Simulation summary

Calculations on orthorhombic KCN (space group No. 59) with B3LYP, Reuss's bound, as under hydrostatic pressure yield a bulk modulus B0 of 15 GPa. In the lab, KCN (NaCl type, Fm-3m) shows a bulk modulus of 14.3 GPa.
Calculations on YAB (YAl3(BO3)4) (space group R32) with r²SCAN+rVV10 yield a bulk modulus B0 of 209 GPa.
Calculations on zinc-blende BP (space group No. 216) with MS2 yield a bulk modulus B0 of 177 GPa. In experiments on it, the bulk modulus is 174 GPa (zinc blende, powder, 300 K, XRD in diamond anvil cell).
With optB88-vdW, we obtain for cubic Co3O4 a bulk modulus B0 of 212 GPa. Experiment gives Co3O4 (Fd-3m) a bulk modulus of 190.5 GPa (polycrystal, 295 K, resonant ultrasound spectroscopy).
With r²SCAN+rVV10, we obtain for Mg7Si4O14(OH)2 (space group No. 5) a bulk modulus B0 of 151 GPa. Experiment gives Mg1.75SiH0.5O4 (alloy, wadsleyite, Imma) a bulk modulus of 153 GPa (single crystal, hydrous; K0' fixed at 4, single-crystal X-ray diffraction).
Calculations on YbAs (space group No. 225) with rev-vdW-DF2 yield a bulk modulus B0 of 62 GPa. Measurements on YbAs (Fm-3m) find a bulk modulus of 85 GPa (295 K, synchrotron powder X-ray diffraction under pressure).
Calculations on KCl with r²SCANh yield a bulk modulus B0 of 19 GPa. Measurements on it find a bulk modulus of 17 GPa (single crystal, from elastic constants).
Calculations on Na3Li(SO4)2·6H2O (space group R3c) with DFT (LDA) yield a bulk modulus B0 of 42 GPa.